InGaPAs in P3m1
functional: GGA-PBE
formation energy: -0.28 eV per atom

NbTaSc2O8 in P2, superlattice period 1 + 1
functional: MACE-MPA-0 (machine-learned potential)
shear modulus (Hill average): 65.41 GPa
Young's modulus (Hill average): 173.0 GPa
highest zone-centre vibration of the computed cell: 789.7 cm⁻¹
Poisson's ratio (Hill average): 0.322
longitudinal speed of sound in a polycrystal: 6.638 km/s
transverse speed of sound in a polycrystal: 3.399 km/s

BiGaSb2Se6 in P1, superlattice period 1 + 1
functional: MACE-MPA-0 (machine-learned potential)
shear modulus (Hill average): 5.69 GPa
Young's modulus (Hill average): 14.87 GPa
highest zone-centre vibration of the computed cell: 224.8 cm⁻¹
Poisson's ratio (Hill average): 0.306
longitudinal speed of sound in a polycrystal: 2.018 km/s
transverse speed of sound in a polycrystal: 1.067 km/s

SnSb2Se2Te2, ultrathin sheet
functional: PBE+D3(BJ)
remark: doubtful
electron affinity: 4.61 eV

In2SeS, ultrathin sheet
functional: PBEsol+D3(BJ)
remark: doubtful
electron affinity: 4.19 eV

Pd2Cu2InSnBi2 in P3m1, 2 + 2 superlattice
functional: PET-MAD-S 1.6 (machine-learned potential)
volume: 20.6 Å³ per atom

InS, sheet, two layers, parallel, S over In
functional: PBE+D3
ionization potential: 6.09 eV

HfSnO4 in P21/c
functional: GGA-PBE
formation energy: -2.51 eV per atom

Co4ZrHf in F-43m, superlattice period 1 + 1
functional: TPSS
formation energy: -0.34 eV per atom

MoSTe, ultrathin sheet, bilayer, 0° twist, Te at the hollow site
functional: r²SCAN+D3(BJ)
lattice constant a: 3.351 Å
mean distance to the nearest neighbour: 2.520 Å
height between the outermost atoms: 9.933 Å
spacing of the two layers' centres: 6.577 Å

Fe2Co2PdPtNi2 in R3m, 1 + 1 superlattice
functional: GGA-PBE
density of states within about 0.4 eV of the Fermi level: 1.241 states/eV per atom
spin polarisation near the Fermi level: -66.00 %
largest spin moment on one atom: 2.811 μB

Y2Au2SnGe in P3m1, 1 + 1 superlattice
functional: GGA-PBE
remark: doubtful
density of states within about 0.4 eV of the Fermi level: 0.192 states/eV per atom

MgSiS3, ultrathin sheet, two monolayers in the same orientation, sulfur above sulfur
functional: rev-vdW-DF2
remark: doubtful
work function: 5.16 eV

WSe2, ultrathin sheet, 180°-twisted bilayer with Se in the hollow position
functional: DFT-LDA
binding energy of the two layers: 0.152 J/m²

GaInS2, ultrathin sheet, bilayer, 0° twist, S at the hollow site
functional: HSE06@PBE
calculated band gap: 2.23 eV

SnPdNiAg in P3m1
functional: GGA-PBEsol
density of states within about 0.4 eV of the Fermi level: 0.477 states/eV per atom

Rh2SiGe in Pmc21, superlattice period 3 + 3
functional: GGA-PBEsol
volume: 14.2 Å³ per atom

CoMnLa2Si2 in P-4m2
functional: GGA-PBEsol
lattice constant a: 4.062 Å
lattice constant c: 7.005 Å
density: 6.432 g/cm³
mean distance to the nearest neighbour: 2.545 Å
mean distance from Si to its 4 nearest neighbours: 2.321 Å

Al2AsP in R3m, 1 + 1 superlattice
functional: GGA-PBEsol
volume: 21.7 Å³ per atom

HCdOCl in P63mc
functional: GW (G0W0@PBE)
calculated band gap: 4.29 eV

fcc Pt
functional: DFT-LDA
density of states within about 0.4 eV of the Fermi level: 1.497 states/eV per atom
Drude plasma energy (mean over directions): 8.853 eV
resistivity times mean free path, ρλ (mean over directions): 3.447 10⁻¹⁶ Ω m²
measured: plasma energy = 5.15 eV (Drude fit by eye to infrared optical constants)

PtSeTe, sheet, two layers, turned 180°, Te over Se
functional: GGA-PBE
remark: doubtful
electron affinity: 5.13 eV

Li2NaKTe2 in Pmma, superlattice period 1 + 1
functional: GGA-PBEsol
density: 3.401 g/cm³
mean distance to the nearest neighbour: 2.983 Å
lattice constant a: 6.556 Å
lattice constant b: 6.588 Å
lattice constant c: 7.489 Å
mean distance from K to its 9 nearest neighbours: 3.446 Å

Nb2Ti5Hf5 in Pc, superlattice period 2 + 2
functional: GGA-PBE
mean distance from Ti to its 12 nearest neighbours: 3.018 Å
mean distance from Hf to its 12 nearest neighbours: 3.112 Å